* TaVSi (Imma, No. 74): r²SCAN atomic volume 14.3 Å3/atom
* TiHfCu$_{2}$Ge$_{4}$ (P4mm, No. 99): PET-OMat-S (machine-learned potential) atomic volume 15.8 Å3/atom
* TaOsRh$_{2}$ (P4/mmm, No. 123): MACE-MPA-0 (machine-learned potential) atomic volume 15.0 Å3/atom
* HfZr$_{3}$F$_{8}$ (R3m, No. 160): HSE06+D3 atomic volume 13.9 Å3/atom
* K5AuO2S (P4/mmm): HSE03+SOC atomic volume 27.8 Å3/atom
* chromium diboride (R$\bar{3}$m, No. 166): BEEF-vdW atomic volume 7.8 Å3/atom [experimental value: CrB2 (P6/mmm): volume 7.82 Å³/atom (diffraction)]
* Rh$_{3}$PtAl$_{4}$ (Pmmm, No. 47): r2SCAN+D3(BJ)+SOC atomic volume 13.3 Å3/atom
* La$_{2}$I$_{5}$Br (Amm2, No. 38): r2SCAN+D3(BJ) atomic volume 38.5 Å3/atom